Calculated properties

Q: What does r2SCAN give for SrSnS3 (Pnma)?
A: The m*_DOS,e is 1.26 m₀, the hole density-of-states effective mass is 3.17 m₀, the closest approach in energy of the next band to the lowest conduction band in the vicinity of the CBM is 0.00 eV, the lightest principal electron mass is 0.33 m₀, the effective electron mass m_n* in the direction of largest mass is 1.53 m₀ and the energy of the lowest opposite-spin conduction state above the conduction band minimum is 0.00 eV.

Task: estimate the optB86b-vdW result for SnTe5 (#10).
Answer: theoretical density 6.49 g/cm3, decomposition energy ΔE_d (compound minus competing phases) 39 meV/atom and DOS(E_F) 0.50 per eV per atom

Task: estimate the HSEsol result for AlIn7As8S32 (#82).
Answer: theoretical E_gap with SO coupling 2.91 eV, theoretical density 3.38 g/cm3 and decomposition energy ΔE_d (compound minus competing phases) 77 meV/atom

Task: estimate the r2SCANh result for Al2Mg28CuLiO32 (#65).
Answer: ΔH_f -2.91 eV atom⁻¹

Q: What does r2SCAN give for NaKSi2O5 (#14)?
A: The self-trapped hole level depth is 2.58 eV and the hole self-trapping energy is 1.16 eV.

Task: estimate the r2SCAN result for the (112) surface of ThPdGa5 (P4/mmm) (remark: on (112), with the saddle 0.45 eV below the gas).
Answer: r2SCAN E_act for surface dissociation of H2S (gas-phase initial state) 0.00 eV

Task: estimate the r2SCAN result for Ti2MgN3 (#62).
Answer: ΔH_f -1.69 eV atom⁻¹

Task: estimate the HSE06 result for SnBeAg2S4 (#82).
Answer: theoretical minimum direct energy gap 2.09 eV

Q: What does r2SCAN give for Pb2O3 (P21/c)?
A: The theoretical density is 9.82 g/cm3, the decomposition energy ΔE_d (compound minus competing phases) is 9 meV/atom and the cohesive energy per atom is 3.93 eV atom⁻¹.
Experimentally, it has a density of 10.05 g/cm³ (298 K).

Q: What does r2SCAN give for ZrPbTl2Se4 (#15)?
A: The theoretical density is 7.38 g/cm3, the decomposition energy ΔE_d (compound minus competing phases) is -9 meV/atom and the cohesive energy per atom is 3.83 eV atom⁻¹.

Task: estimate the r2SCAN result for ReLa2O5 (#87).
Answer: magnetic moment 0.00 μB per atom

Q: What does r2SCAN, at 300 K with vibrations give for alpha-ditantalum carbide (#164)?
A: The vibrationally corrected r²SCAN volume at 300 K is 13.89 Å^3/atom.
As measured, it has a volume of 13.77 Å³/atom (293 K, diffraction).

Task: estimate the r2SCANh result for Sn16O31S (#42).
Answer: magnetic moment 0.00 μB per atom

Q: What does r2SCAN give for NiVSi (#62)?
A: The area-weighted mean surface energy from the Wulff construction is 2.36 J m-2, the relative area of the most exposed facet family in the Wulff construction is 39 %, the equilibrium crystal shape (ECS) flatness is 1.02, the degree of elongation of the equilibrium particle shape is 1, the Wulff crystal sphericity is 0.95 and the E_f of a 5 nm nanoparticle is -0.390 eV atom⁻¹.

Task: estimate the r2SCAN result for Zn7Cd8PtSi16P32 (#82).
Answer: ΔH_f -0.32 eV atom⁻¹

Q: What does r2SCAN+U+rVV10 give for WMn3O6 (#148)?
A: The bulk elastic modulus is 140 GPa.

Q: What does r2SCAN+rVV10 give for the (100) TaFeTe3 surface (#11)?
A: The E_vac − E_VBM is 4.73 eV.

Task: estimate the r2SCAN result for the (110) surface of Fe8Al (I4/mmm).
Answer: r²SCAN adsorption energy of H -0.76 eV, r²SCAN adsorption energy of N -1.50 eV and r²SCAN adsorption energy difference ΔE_H* − ΔE_N* 0.735 eV

Q: What does HSE06 give for Ga4NdLa3O12 (#6) (remark: 4f moments left out)?
A: The magnetic moment is 0.00 μB per atom.

Task: estimate the r2SCAN+rVV10 result for Zr4HfN4 (#87).
Answer: modulus of rigidity 125 GPa and E-modulus 318 GPa

Q: What does r2SCAN give for Li2CuAl (F-43m)?
A: The magnetic moment is 0.00 μB per atom.

Q: What does the study of doping limits (r2SCAN+rVV10, against HSE06's band edges) give for YSbSe3 (#160)?
A: The p-type pinning energy relative to the VBM is 0.04 eV.

Q: What does r2SCAN give for B2 ScRh (Pm-3m)?
A: The theoretical density is 7.42 g/cm3, the cohesive energy per atom is 5.81 eV atom⁻¹ and the DOS(E_F) is 0.272 per eV per atom.

Q: What does r2SCAN give for the (101) perovskite NbCaO3 surface?
A: The surface energy σ is 1.35 J m-2.